PbAu2GeSe4 (I-4), constrained to the Ag2PbGeSe4 lattice / DFT-PBE / computed band gap E_g: 0.19 eV
Si2CN4 (Aea2), +2.4% (001) biaxial strain, out-of-plane dimension fixed / DFT-PBEsol / average nearest-neighbor distance: 1.516 angstrom / shortest Si–neighbor distance in the first coordination shell: 1.728 angstrom / longest Si–X distance (X = first-shell neighbor): 1.767 angstrom
Zn2Ge3Pb3O8 (P4mm) / HSE06@PBE / computed band gap E_g: 1.83 eV
ordered Ga0.5Al0.5Sb (Cm), -2% (001) biaxial strain / DFT-PBE / mean atomic volume: 23.3 Å3/atom
ordered ScVGe0.5Si0.5 (P4mm), -1% [100] uniaxial strain / DFT-PBEsol / magnetic moment: 0.12 Bohr magnetons per atom
AlSb (F-43m) / PBE+D3 / mean atomic volume: 29.8 Å3/atom [observed: volume = 28.86 Å³/atom (diffraction)]
B5P3Sb2 (R3m) / PET-OMat-S (machine-learned potential) / mean atomic volume: 14.3 Å3/atom
Li-In compound Li3In (Fm-3m) / PBE+D3 / elastic tensor component C44: 28.04 GPa / Poisson's ratio ν_H in the Hill approximation: 0.250
β-InSe (P63/mmc) / PBE+D3(BJ) / mean atomic volume: 29.2 Å3/atom
TiWCu2 (Pmm2) / DFT (LDA) (remark: doubtful: it includes the strain energy of another functional's geometry) / E_form: 0.25 eV atom⁻¹
lithium strontium cobalt oxide (LiSr2Co3O6) (Fmmm) / PBE+U / computed band gap on the k-point mesh, which may exceed the true gap (0 if below 0.1 eV): 0.86 eV
SnMoO5 (P21/m), +1.6% biaxial strain in the (001) plane / rev-vdW-DF2 (remark: doubtful) / directional harmonic mean hole mass ⟨1/m_h*⟩⁻¹: 3.066 m0
AlBSb2, ultrathin sheet / HSE06@PBE / electron affinity (EA): 3.64 eV
β-dipotassium carbonate / DFT-PBE / electron effective mass m*: 0.60 m0
indium aluminum gallium phosphide (In3AlGa2P6) (P31m), -1% (0001) biaxial strain / PBE+D4 / electron effective mass m*: 0.13 m0
Pb4C3Ge (P3m1) / DFT (LDA) / mean atomic volume: 19.7 Å3/atom
ScHfCo2 (Fm-3m) / DFT-PBE / mean atomic volume: 15.5 Å3/atom
ordered Ge0.75Si0.25O2 (Immm), -1.2% [100] uniaxial strain / DFT (LDA) / computed band gap E_g: 2.80 eV
molybdenum chromium silicide (MoCr2Si6) (C222) / DFT-PBE / E_form: -0.37 eV atom⁻¹
1T-VS2 (P-3m1), on the lattice of VSe2 / LDA (VWN) / DOS near E_F (about ±0.2 eV): 0.841 states/eV per atom / average electron speed at the Fermi level: 2.498 10⁵ m/s / DOS spin polarization near E_F: 3.13 % / max. atomic spin moment m_s: 0.241 μ_B
ordered SnS0.5Se1.5, ultrathin sheet / DFT (r2SCAN) (remark: doubtful) / valence band maximum below the vacuum level: 6.37 eV
ordered Hf0.5Zr0.5SnS4 (Pm), -2% (001) biaxial strain / PBE+D3(BJ) / electron effective mass m*: 0.67 m0
LaCo2Ge2 (I4/mmm) / SCAN / mean atomic volume: 16.7 Å3/atom
silver zirconium tungsten sulfide (Ag2ZrWS6) (R3) / rev-vdW-DF2 (remark: doubtful: the gap is so narrow that the bands may be inverted) / electron effective mass m*: 0.50 m0